First-principles data

compound & symmetry & case & theory & remark & result & experiment \\
\hline
CsNaSb & I4/mmm & - & GGA-PBEsol & - & lowest optical phonon at the zone centre (negative if imaginary) 35.22 cm⁻¹ & - \\
Sr$_{2}$CaWO$_{6}$ & No. 14 & Sr-site Lu, sublattice concentration 1/8 & HSE & doubtful: the cell isn't fully relaxed & computed widest gap near the Fermi level 4.694 eV; computed gap between filled and empty levels 0.000 eV & undoped Sr2CaWO6 (P21/c): optical gap = 3.6 eV (at room temperature, from the onset of optical absorption) \\
Cd$_{4}$AsSe$_{2}$I & No. 121 & - & HSE & - & computed smallest direct gap 1.220 eV & - \\
Cd5ZnS2Te4 & Pm & neutral Zn interstitial, 24-atom cell & HSE & doubtful: the k-points may have missed a band edge, or a crossing of bands & computed gap between filled and empty levels 0.479 eV & - \\
Hf$_{3}$Ni$_{4}$Si$_{4}$ & No. 71 & Hf-site Zr (6-fold site), sublattice concentration 1/9 & HSE & - & density of states within about 0.4 eV of the Fermi level 0.245 states/eV per atom & - \\
Pd8Al & I4/mmm & (001) surface, 3.9 Å film & HSE & - & computed band gap 0.0 eV & - \\
SrYPt$_{2}$P$_{2}$ (11$\bar{2}$0) surface & No. 164 & 6.1 Å slab & HISS & doubtful: it includes the strain energy of another functional's geometry & surface energy 1.4 J/m2 & - \\
Mn$_{3}$Co$_{2}$ (110) surface & No. 12 & 8.8 Å slab & r²SCAN & doubtful & work function 4.4 eV & - \\
Zr$_{2}$Ir$_{3}$In$_{2}$ & No. 166 & Ir-site Pt (11-fold site), 8.33% Pt substitution & MVS & - & density of states within about 0.4 eV of the Fermi level 0.274 states/eV per atom & - \\
ScAgZn$_{4}$ & No. 186 & - & PET-OMat-S (machine-learned potential) & - & bulk modulus 79 GPa & - \\
Hf$_{2}$RhZn (110) surface & No. 123 & 11.6 Å slab & r²SCAN & - & mean distance to the nearest neighbour 2.752 Å; distance between the film's outermost nuclei 9.544 Å; shortest distance between two atoms 2.646 Å & - \\
La$_{4}$Pt & No. 87 & neutral O interstitial defect, supercell size: 25 atoms, reference: pure elements & MACE-MPA-0 (machine-learned potential) & - & formation energy -5.8 eV & - \\
Ag$_{5}$Cu$_{3}$ & No. 99 & - & HSE & - & density of states within about 0.4 eV of the Fermi level 0.240 states/eV per atom & - \\
Ca$_{5}$PdAu$_{4}$ (110) surface & No. 123 & 7.5 Å slab & GGA-PBEsol & - & density of states within about 0.2 eV of the Fermi level 0.563 states/eV per atom & - \\
Sc2Te3 & P-1 & neutral Te vacancy (5-fold site), 30-atom cell, Te-rich & GGA-PBEsol & - & formation energy 3.4 eV & - \\
Ba$_{2}$AgCu$_{3}$As$_{4}$ & No. 115 & neutral As-site vacancy (site 1 of 3), supercell size: 30 atoms, reference: pure elements & PET-OMat-S (machine-learned potential) & - & formation energy 0.7 eV & - \\